Q: What does DFT (PBEsol) give for Li$_{4}$CaBi$_{2}$ (space group R-3m)?
A: The bulk modulus B is 30 GPa.

Q: What does HSE06+BSE give for ordered Ga$_{0.25}$Al$_{0.75}$N (space group R-3m) (-1% (0001) biaxial strain)?
A: The index of refraction n at a wavelength of 589 nm accounting for electron-hole attraction is 2.347.

Task: estimate the DFT (PBEsol) result for Ca$_{3}$Zn$_{3}$S$_{4}$Te$_{2}$ (space group P3m1) (remark: without LO-TO splitting).
Answer: highest optical phonon frequency at Γ 347 cm^-1

Q: What does PBEsol+D3(BJ) give for Tl$_{4}$H$_{4}$TeSe$_{3}$ (space group P1) (remark: doubtful: it includes the strain energy of another functional's geometry)?
A: The formation energy is 0.00 eV/atom.

Q: What does r2SCAN meta-GGA give for magnesiocoulsonite (MgV$_{2}$O$_{4}$) (remark: not the ground state; without LO-TO splitting)?
A: The highest optical phonon frequency at Γ is 685 cm^-1.

Task: estimate the DFT (PBEsol) result for K$_{2}$LaTlI$_{6}$ (space group R3) (remark: without LO-TO splitting).
Answer: highest optical phonon frequency at Γ 130 cm^-1

Task: estimate the OFR2 result for LiY2AuO2Te2 (space group P-4m2) (+0.8% uniaxial strain along [100]) (remark: doubtful: the cell isn't fully relaxed).
Answer: volume per atom 19.3 A^3/atom

Task: estimate the DFT (PBEsol) result for Rh2O3(II)-type In$_{2}$O$_{3}$ (-1.5% (010) biaxial strain).
Answer: computed bandgap energy 0.97 eV
Experimentally, unstrained In2O3 (bixbyite, Ia-3) has a band gap of 2.9 eV (direct).

Q: What does HSE06 hybrid DFT give for Si2N2O (space group Cmc21) (+3% biaxial strain in the (001) plane)?
A: The computed smallest direct gap is 6.144 eV.

Task: estimate the DFT-LDA result for TiSe$_{2}$ (space group P6$_{3}$mc) (-1.6% (0001) biaxial strain).
Answer: density of states within about 0.2 eV of the Fermi energy 0.364 states/eV per atom, E$_{strain}$ 4.687 meV per atom and mean in-plane stress σ$_{∥}$ (positive = tensile) -2.188 GPa

Task: estimate the r2SCAN meta-GGA result for Li2ZnGeS4 (space group No. 121) (remark: doubtful).
Answer: average electron effective mass 0.42 m_e

Q: What does r2SCAN+SOC give for ordered MgCd$_{1.5}$Zn$_{0.5}$Sc (space group P-4m2)?
A: The volume per atom is 20.1 A^3/atom.

Q: What does r2SCAN meta-GGA give for AgGa$_{4}$AlTe$_{8}$ (space group P-42m) (remark: without LO-TO splitting)?
A: The highest optical phonon frequency at Γ is 312 cm^-1.

Task: estimate the r2SCAN meta-GGA result for Hf$_{2}$MoIn (space group P4/mmm).
Answer: formation energy -0.27 eV/atom

Task: estimate the r2SCAN+SOC result for Mg3RhAg2 (space group P4/mmm).
Answer: formation energy -0.32 eV/atom

Task: estimate the r2SCAN meta-GGA result for Ta4CoSi (space group I422) (-0.8% uniaxial strain along [110]).
Answer: volume per atom 15.6 A^3/atom

Task: estimate the GW (G₀W₀@r2SCAN) result for ordered BeSn$_{0.5}$Si$_{0.5}$As$_{2}$ (space group I-4).
Answer: computed smallest direct gap 1.623 eV

Task: estimate the MACE-MPA-0 (machine-learned potential) result for Cu$_{2}$CdSnS$_{2}$Se$_{2}$ (space group C2).
Answer: G$_{VRH}$ 19.68 GPa, VRH-averaged elastic modulus E 52.74 GPa, Hill-averaged Poisson ratio 0.340, polycrystalline longitudinal sound velocity 3.978 km/s, speed of sound (shear waves, polycrystal) 1.960 km/s and Debye temperature derived from elastic moduli 228.7 K

Q: What does r2SCAN meta-GGA give for fergusonite LaNbO$_{4}$ (uniaxial strain ε = -0.8% along [001])?
A: The computed smallest direct gap is 4.376 eV.
Experiment gives unstrained LaNbO4 (monoclinic fergusonite, C2/c) a band gap of 4.35 eV (powder, UV-vis diffuse reflectance).

Q: What does r2SCAN meta-GGA give for Zr4W (space group I4/m)?
A: The mass per unit volume is 8.425 g/cm³, the average nearest-neighbor distance is 2.856 Å, the a-axis length is 7.928 Å, the unit-cell edge length c is 3.442 Å and the average Zr-site bond length (14 nearest neighbors) is 3.267 Å.

Task: estimate the HSE06 hybrid DFT result for Ga4AlPAs4 (space group R3m) (-0.75% biaxial strain in the (0001) plane).
Answer: lowest q = 0 optical phonon frequency ν$_{opt}$ (minus sign if imaginary) 48.64 cm^-1

Task: estimate the mBEEF result for KAgBr$_{2}$ (space group P4/nmm).
Answer: volume per atom 34.1 A^3/atom

Task: estimate the optB86b-vdW result for Zr$_{3}$Si$_{3}$N$_{8}$ (space group R-3m).
Answer: average electron effective mass 0.52 m_e

Task: estimate the DFT (PBEsol) result for YInGe2O7 (space group C2) (+2% biaxial strain in the (001) plane, other dimensions held).
Answer: lowest q = 0 optical phonon frequency ν$_{opt}$ (minus sign if imaginary) 95.13 cm^-1, relative permittivity ε$_{r}$ (electronic contribution, averaged over directions) 3.813 and long-wavelength index of refraction (isotropic average) 1.953